Experimentally, bulk Ti2Rh (phase not stated) has a band gap of 0 eV (a metal, no gap). At the DFT-HSE06 level, the (001) surface plane of Ti2Rh in Cmcm (6.5 Å thin film) shows a calculated band gap of 0.00 eV.
According to GW (G0W0@r²SCAN), WMoSe2Te2 in Cm has a calculated band gap of 1.25 eV.
In the lab, bulk TiSi2 (face-centred orthorhombic, Fddd) shows a band gap of 0 eV (a metal, no gap). At the DFT-HSE06 level, the (110) surface plane of C54-TiSi2 (6.2 Å thin film) shows a calculated band gap of 0.00 eV.
At the DFT-HSE06 level, the (010) surface plane of laurionite-type SrHOI (6.3 Å thin film) shows a calculated band gap of 4.20 eV.
According to BEEF-vdW, Ruddlesden–Popper Sr3V2O7 has a calculated band gap of 0.00 eV.
At the BLYP level, Nb2Ru in P-3m1 shows a calculated band gap of 0.00 eV.
At the r²SCAN+SOC level, HfTaSi in P4/nmm shows a calculated band gap of 0.00 eV.
In the lab, bulk RuSb (Pnma) shows a band gap of 0 eV (a metal, no gap). At the DFT-PBEsol level, the (010) surface plane of RuSb in Pnma (5.7 Å thin film) shows a calculated band gap of 0.00 eV.
According to HSEsol, the (010) surface plane of IrB in Pnma (5.7 Å thin film) has a calculated band gap of 0.00 eV.
At the BEEF-vdW level, the (110) surface of Ti2Ga3 in P4/m (13.2 Å film) shows a calculated band gap of 0.00 eV.
At the HISS level, Ge5SSe3Te in R3m shows a calculated band gap of 0.63 eV.
According to PBEsol+DMFT, Mg3CoAu2 in P4/mmm has a calculated band gap of 0.00 eV.
At the DFT-PBEsol level, a film, in (10-10) orientation, of Y3PtIn3Sn2 (~13 Å thick, indexed on the ordered crystal's axes, outermost Sn replaced by Pb) shows a calculated band gap of 0.00 eV.
According to DFT-r2SCAN, Cu2ZnSiSSe3 in Cm has a calculated band gap of 1.01 eV.
According to DFT-HSE06, ZrCoC in P-62m has a calculated band gap of 0.00 eV.
At the PBEsol+DMFT level, the (110) surface plane of MgNbOsGa in F-43m (6.6 Å thin film) shows a calculated band gap of 0.00 eV.
According to DFT-r2SCAN, RuCo4InGa2 in I4/mmm has a calculated band gap of 0.00 eV.
According to HISS, Cr4AgZnSe8 in F-43m has a calculated band gap of 0.00 eV.
When Ni3In (P63/mmc) is measured, the band gap is 0 eV (a metal, no gap). According to HISS, L12 Ni3In has a calculated band gap of 0.00 eV.
According to HSE12s, WCo2Ni in I-4m2 has a calculated band gap of 0.00 eV.
At the DFT-HSE06 level, the (11-20) surface of BaPdGe2 in R-3m (8.6 Å film) shows a calculated band gap of 0.00 eV.
In experiments on CsAgCl2 (Cmcm), the optical gap is 4.38 eV (powder, indirect, microcrystals grown with NaCl additive (Na/Ag = 0.5), Tauc plot). At the mBEEF level, the (100) surface plane of tetragonal CsAgCl2 (12.4 Å thin film) shows a calculated band gap of 2.96 eV.
At the DFT-HSE06 level, BaSr2Fe2SnO9 in P-3m1 shows a calculated band gap of 0.00 eV.
At the sX-LDA level, the (11-20) surface plane of SrPdTe in P-6m2 (9.2 Å thin film) shows a calculated band gap of 1.01 eV.
According to DFT-r2SCAN, Ag4TaVP2O12 in Cm has a calculated band gap of 1.49 eV.
At the PBEsol+DMFT level, a film, in (110) orientation, of FePd2Zn (thickness of about 8 Å, with substitution of the outermost Zn by In) shows a calculated band gap of 0.00 eV.
According to DFT-HSE06, the (100) surface plane of Hf2Au3 in P4/nmm (7.0 Å thin film) has a calculated band gap of 0.00 eV.
At the PBEsol+DMFT level, the (100) surface of VFe2Pt2 in C2/m (8.9 Å film) shows a calculated band gap of 0.00 eV.
According to DFT-HSE06, the (110) surface plane of Ti4Ru5Si in P4/mmm (8.6 Å thin film) has a calculated band gap of 0.00 eV.
According to DFT-PBEsol, the (001) surface of YRe4Si2 in P42/mnm (8.2 Å film) has a calculated band gap of 0.00 eV.
At the DFT-HSE06 level, the (100) surface plane of AgAl3 in P4/nmm (10.1 Å thin film) shows a calculated band gap of 0.00 eV.
At the HSE03 level, the (010) surface plane of CsCl2 in C2/m (9.4 Å thin film) shows a calculated band gap of 2.70 eV.